{"formula": "Ni2(SO4)3", "sg": "R-3", "xc": "r2SCAN+U", "mean atomic volume [Å³/atom]": 12.3}
{"formula": "SrLaYSe₄", "sg": "I2₁2₁2₁", "xc": "HSE06", "mean atomic volume [Å³/atom]": 26.1}
{"formula": "BaPdAs2O7", "sg": "C2/m", "xc": "r2SCAN+rVV10", "mean atomic volume [Å³/atom]": 15.6}
{"formula": "Li₄ZnGa₂", "sg": "R3m", "xc": "r²SCAN", "mean atomic volume [Å³/atom]": 14.6}
{"formula": "Cu₂CdTiTe₄", "sg": "P4̄2m", "xc": "r2SCANh", "mean atomic volume [Å³/atom]": 29.3}
{"formula": "Ba₄Bi₃HgO₁₂", "sg": "R3̄", "xc": "r2SCAN+rVV10", "mean atomic volume [Å³/atom]": 15.9}
{"formula": "PrNi₂Si₂", "sg": "I4/mmm", "xc": "r²SCAN", "mean atomic volume [Å³/atom]": 15.8, "measured": "volume = 15.72 Å³/atom (diffraction)"}
{"formula": "Pb₂TeI₂", "sg": "R3̄m", "xc": "r2SCAN+rVV10", "mean atomic volume [Å³/atom]": 39.1}
{"formula": "triclinic Mg₂B₂O₅", "xc": "r²SCAN", "mean atomic volume [Å³/atom]": 9.5, "measured": "volume = 9.57 Å³/atom (diffraction)"}
{"formula": "LiCoO₂", "sg": "Pnma", "xc": "r²SCAN", "mean atomic volume [Å³/atom]": 7.6, "measured": "LiCoO2 (R-3m): volume = 8.04 Å³/atom (298 K, diffraction)"}
{"formula": "In₇As₅S₃", "sg": "R3m", "xc": "r2SCAN+rVV10", "mean atomic volume [Å³/atom]": 27.8}
{"formula": "MgSn₃Sb₃As", "sg": "Pm3̄m", "xc": "r²SCAN", "mean atomic volume [Å³/atom]": 27.0}
{"formula": "MgSnVO3F3", "sg": "P21", "xc": "r2SCANh", "mean atomic volume [Å³/atom]": 11.3}
{"formula": "ScVO₄", "sg": "P2/c", "xc": "r²SCAN", "mean atomic volume [Å³/atom]": 10.2, "measured": "ScVO4 (I41/amd): volume = 11.79 Å³/atom (296 K, diffraction)"}
{"formula": "TiNb₂", "sg": "P3̄m1", "xc": "r²SCAN", "mean atomic volume [Å³/atom]": 17.7}
{"formula": "YGa2", "sg": "P6/mmm", "xc": "r²SCAN", "mean atomic volume [Å³/atom]": 20.8, "measured": "volume = 21.10 Å³/atom (diffraction)"}
{"formula": "Tb₂O(SeO₃)₂", "sg": "P4₂/ncm", "xc": "r²SCAN", "mean atomic volume [Å³/atom]": 13.3, "measured": "volume = 13.43 Å³/atom (diffraction)"}
{"formula": "CoPd₅", "sg": "Cmmm", "xc": "r²SCAN", "mean atomic volume [Å³/atom]": 14.5}
{"formula": "Y₂O₂Se", "sg": "P3̄m1", "xc": "r2SCAN+rVV10", "mean atomic volume [Å³/atom]": 17.1}
{"formula": "NaLuMg₂Cd₄Te₈", "sg": "P3̄m1", "xc": "r2SCAN+rVV10", "mean atomic volume [Å³/atom]": 33.3}
{"formula": "Zr₂Nb₂In", "sg": "I4/mmm", "xc": "r²SCAN", "mean atomic volume [Å³/atom]": 20.9}
{"formula": "LiTaO₃", "sg": "P2₁/c", "xc": "r²SCAN", "mean atomic volume [Å³/atom]": 11.2, "measured": "LiTaO3 (R3c): volume = 10.56 Å³/atom (diffraction)"}
{"formula": "Be3SiO5", "sg": "P-1", "xc": "r²SCAN", "mean atomic volume [Å³/atom]": 9.1}
{"formula": "Fe2MnSi", "sg": "Fm-3m", "xc": "r²SCAN", "mean atomic volume [Å³/atom]": 10.8, "measured": "volume = 10.92 Å³/atom (diffraction)"}